Computed values

SevenNet-l3i5+D3(BJ) (machine-learned potential) gives Li₆NBr₃ [C2/m] a total-energy difference E − E_I4/m of 5.99 meV/atom. PW91 gives silver bifluoride [R3̄m] a theoretical lowest direct bandgap of 1.585 eV. Experimentally, Al0.75Ga0.25N (alloy, wurtzite, P63mc) has a band gap of 5.25 eV (film, 300 K, deep-UV photoluminescence). PBE predicts that Al₃GaN₄ [P3m1] (at a pressure of 4.5 GPa) has a theoretical lowest direct bandgap of 3.291 eV. PBEsol predicts that cubic lithium antimonide ((111)-plane biaxial strain: +1.2%) has a mh* (harmonic average over directions) of 0.274 mₑ, a ΔE vs. the undeformed cell of 1.348 meV/atom and an average in-plane stress (tensile positive) of 1.157 GPa. Measurements on unstrained Nb2O5 (C2/c) find a volume of 11.91 Å³/atom (diffraction). PBE predicts that niobium pentoxide [Cmmm] (uniaxially strained by -1.2% along [100]) has a V/N of 14.0 Å³/atom. PBE predicts that TaNbP₄ [Cm] (uniaxially strained by -0.75% along [100]) has a ΔE vs. the undeformed cell of 0.987 meV/atom and a σ_uniaxial (tensile > 0) of -2.557 GPa. GFN1-xTB (tight binding) gives a two-dimensional crystal of MoSSe a lowest Γ-point phonon frequency excluding acoustic modes (imaginary reported as negative) of 102.0 cm⁻¹. PBE predicts that PbSiGe₂ [R3m] (uniaxially strained by +1.6% along [0001]) has an average lateral strain of -0.328 %. In experiments on Ba2MnMoO6 (Fm-3m), the volume is 13.69 Å³/atom (diffraction). MACE-MPA-0 (machine-learned potential) predicts that Ba₂MnMoO₆ [I4/mmm] (remark: not the ground state) has a V/N of 14.5 Å³/atom. PBEsol predicts that InAlSb₂ [I4̄2d] (under biaxial strain of +3% in the (001) plane, other dimensions fixed) has a ΔE vs. the undeformed cell of 17.81 meV/atom and an average in-plane stress (tensile positive) of 2.805 GPa. MACE-MPA-0 (machine-learned potential) gives NbRu₄MoC₆ [P6̄m2] (uniaxially strained by +3% along [0001]) a V/N of 10.2 Å³/atom. TPSS gives MgGeN2 [P3m1] (remark: doubtful: the gap is so narrow that the bands may be inverted) a CBM effective mass of 0.10 mₑ. PET-OMAD-S (machine-learned potential) predicts that tantalum pentoxide [Cmmm] (uniaxially strained by -3% along [100]) has a lowest Γ-point phonon frequency excluding acoustic modes (imaginary reported as negative) of 18.87 cm⁻¹. PBEsol gives HfNbN₂ [Imma] (at a pressure of 5 GPa) a D(E) averaged from about 0.4 eV below to about 0.4 eV above EF of 0.359 states/eV per atom. PBE gives Na₂TaNbO₆ [R3] ((0001)-plane biaxial strain: -1%) (remark: doubtful) a mh* (harmonic average over directions) of 3.583 mₑ. PBEsol predicts that CdZnIn₄O₈ [F4̄3m] (remark: without LO-TO splitting) has a highest Γ-point phonon frequency of 615 cm⁻¹.